Task: estimate the r2SCAN result for O8 Rb3 Ru2 (R-3m).
Answer: average volume per atom 18.5 A^3/atom

Task: estimate the r2SCAN result for Fe3 Ni1 Ti4 (Pmmm).
Answer: average volume per atom 13.3 A^3/atom

Q: What does r2SCAN give for Ga2 La1 Pd4 Y1 (Pmc21)?
A: The average volume per atom is 19.0 A^3/atom.

Q: What does r²SCAN+U give for Cu1 F6 Ga1 Rb1 (C2)?
A: The average volume per atom is 16.2 A^3/atom.

Task: estimate the r2SCAN result for Rb4CmF10 (P-1).
Answer: average volume per atom 19.8 A^3/atom

Q: What does r2SCAN give for Au1 Ba2 Pd3 Sn4 (P-4m2)?
A: The average volume per atom is 24.9 A^3/atom.

Task: estimate the r²SCAN+U+rVV10 result for Cl6 Np1 Ti1 (C2/m).
Answer: average volume per atom 26.5 A^3/atom

Q: What does r²SCAN+rVV10 give for C6H2N6O2 (P21/c)?
A: The average volume per atom is 10.1 A^3/atom.
Experimentally, it has a volume of 10.51 Å³/atom (100 K, diffraction).

Task: estimate the r²SCAN+U+rVV10 result for Br8 Mn1 Tl5 (C2).
Answer: average volume per atom 31.9 A^3/atom

Q: What does r2SCAN give for Ti3VSn2N2 (P3m1)?
A: The average volume per atom is 14.2 A^3/atom.

Q: What does r²SCAN+rVV10 give for C12H10CdCl2N6S2 (P2/c)?
A: The average volume per atom is 12.4 A^3/atom.

Task: estimate the r2SCAN result for Fe4 Pt1 Rh3 (Pmma).
Answer: average volume per atom 13.6 A^3/atom